{"compound": "amarantite (Fe2O(SO4)2·7H2O)", "method": "r2SCAN+U+rVV10", "average volume per atom [Å³ per atom]": 9.5, "measured": "volume 9.86 Å³/atom (100 K, diffraction)"}
{"compound": "C19H13BF2N2O2", "space_group": "Cc", "method": "r2SCAN+rVV10", "nearest-neighbour C–H distance [angstrom]": 1.08, "nearest-neighbour C–O distance [angstrom]": 1.30, "nearest-neighbour C–N distance [angstrom]": 1.35, "shortest C–C bond length [angstrom]": 1.38, "nearest-neighbour B–F distance [angstrom]": 1.39}
{"compound": "PtY8Se4S3", "space_group": "R-3m", "method": "r²SCAN", "ħω_p [eV]": 2.63, "rms electron group velocity at EF [×10⁵ m/s]": 4.28, "ρλ [×10⁻¹⁶ Ω m²]": 34.7, "lowest plasma frequency ωp [eV]": 2.60, "maximum plasma frequency [eV]": 2.69, "electrical resistivity times electron mean free path (ρ·λ) for transport along the best axis [×10⁻¹⁶ Ω m²]": 32.1}
{"compound": "GaNi5S", "space_group": "P4/mmm", "method": "r²SCAN", "Ni 3d PDOS per atom integrated over occupied states": 8.9, "occupied Ni 3d band centre relative to EF [eV]": -2.27, "Ga 4s PDOS per atom integrated over occupied states": 1.3, "occupied Ga 4s band centre relative to EF [eV]": -8.07, "Ga 4p PDOS per atom integrated over occupied states": 2.6, "occupied Ga 4p band centre relative to EF [eV]": -4.45}
{"compound": "Al2Ba2Ge3", "space_group": "C2/m", "method": "r²SCAN", "interband ε2 at 0.5 eV": 10, "interband ε2 at 0.75 eV": 9.5, "interband ε2 at 1 eV": 9.7, "interband ε2 at 1.25 eV": 9.4, "interband ε2 at 1.5 eV": 11, "interband ε2 at 2 eV": 14}
{"compound": "FeYb2C4", "space_group": "Ibam", "method": "r²SCAN", "mean atoms-in-molecules (AIM) basin volume for Yb [Å^3]": 14.0, "mean atoms-in-molecules (AIM) basin volume for Fe [Å^3]": 11.8, "mean atoms-in-molecules (AIM) basin volume for C [Å^3]": 12.6}
{"compound": "In2Ba3TeO9", "space_group": "Immm", "method": "r²SCAN", "calculated SOC-corrected minimum direct gap [eV]": 1.12}
{"compound": "Ni3Pr7", "space_group": "P63mc", "method": "r²SCAN", "elastic tensor component C11 [GPa]": 61.8, "elastic tensor component C12 [GPa]": 46.6, "elastic tensor component C13 [GPa]": 33.9, "elastic tensor component C33 [GPa]": 68.2, "elastic tensor component C44 [GPa]": 10.8}
{"compound": "C5H14N2O7Se2V", "space_group": "P21", "method": "r2SCAN+rVV10", "principal EFG component Vzz at the V site [×10²¹ V/m²]": 7.28, "quadrupole asymmetry parameter for vanadium": 0.06, "V quadrupolar coupling constant CQ (absolute value) [MHz]": 9.15, "highest nuclear quadrupole resonance frequency of vanadium [MHz]": 1.96}
{"compound": "ZnMg2AsN", "space_group": "P4/mmm", "method": "r²SCAN", "elastic tensor component C11 [GPa]": 176, "elastic tensor component C12 [GPa]": 50.5, "elastic tensor component C13 [GPa]": 68.5, "elastic tensor component C33 [GPa]": 196, "elastic tensor component C44 [GPa]": 71.7, "elastic tensor component C66 [GPa]": 76.9}
{"compound": "VCrGaC", "space_group": "P-6m2", "method": "r²SCAN", "largest spin magnetic moment in an atom-centered sphere [Bohr magnetons]": 1.54, "energy of the most stable non-altermagnetic spin configuration with respect to the most stable altermagnetic one [meV per magnetic atom]": -125}
{"compound": "Zn2ZrGe2", "space_group": "Cmcm", "method": "r²SCAN", "DOS at the Fermi level [per eV per atom]": 0.28}
{"compound": "Ba4BiTe3", "space_group": "Pm-3m", "method": "r2SCAN+rVV10", "m(Bi) [Bohr magnetons]": 0.47}
{"compound": "W2Rb3CsS8", "space_group": "P-3m1", "method": "r2SCAN + spin-orbit coupling", "spin splitting ΔEVB [meV]": 0.00, "valence-band spin-splitting coefficient α [eV Å]": 0.00, "conduction band spin-splitting energy [meV]": 0.00, "spin-splitting coefficient αCB [eV Å]": 0.00}
{"compound": "Sn2GaIn2Mg", "space_group": "Ibam", "method": "r²SCAN", "mean Bader charge on magnesium atoms [e]": 1.51, "mean Bader charge on indium atoms [e]": 0.08, "mean Bader charge on gallium atoms [e]": -0.11, "mean Bader charge on tin atoms [e]": -0.78}
{"compound": "Mo3AlSr6O14", "space_group": "C2", "method": "r2SCAN+U", "nearest-neighbour Al–O distance [angstrom]": 1.90, "nearest-neighbour Mo–O distance [angstrom]": 1.90, "nearest-neighbour Sr–O distance [angstrom]": 2.41}
{"compound": "C12H8Br2N4Ni", "space_group": "Fdd2", "method": "r2SCAN+rVV10", "mean atoms-in-molecules (AIM) basin volume for Ni [Å^3]": 10.3, "mean atoms-in-molecules (AIM) basin volume for C [Å^3]": 10.6, "mean atoms-in-molecules (AIM) basin volume for N [Å^3]": 17.8, "mean atoms-in-molecules (AIM) basin volume for H [Å^3]": 5.9, "mean atoms-in-molecules (AIM) basin volume for Br [Å^3]": 33.1}
{"compound": "SbPoCl", "space_group": "P63mc", "method": "HSE06", "calculated lowest direct bandgap [eV]": 0.78, "calculated energy gap including spin-orbit interaction [eV]": 0.18, "calculated SOC-corrected minimum direct gap [eV]": 0.19}
{"compound": "germanium phosphide", "space_group": "P-3m1", "method": "r2SCAN+rVV10", "perceptual lightness L*": 77, "CIE a*": 2, "yellowness (b*)": 0.00, "CIELAB chroma C*": 2}
{"compound": "Ni9MoSi2", "space_group": "P4/mmm", "method": "r²SCAN", "(ρλ)_max (worst transport axis) [×10⁻¹⁶ Ω m²]": 39.7}
{"compound": "SrMg2As2", "space_group": "P-3m1", "method": "HSE06", "calculated lowest direct bandgap [eV]": 2.38, "calculated energy gap including spin-orbit interaction [eV]": 1.86}
{"compound": "Pd3IrLa2As4", "space_group": "P-4m2", "method": "r²SCAN", "density of states at the Fermi energy including spin-orbit interaction [per eV per atom]": 0.36}
{"compound": "CrKCsO4", "space_group": "P21/m", "method": "r²SCAN", "effective mass of electrons [m₀]": 12.00}
{"compound": "NbZrSi", "space_group": "Pnma", "method": "r²SCAN", "Zr-4d N(EF) per eV per Zr atom": 0.66, "Nb-4d N(EF) per eV per Nb atom": 0.74, "Si-3p N(EF) per eV per Si atom": 0.16}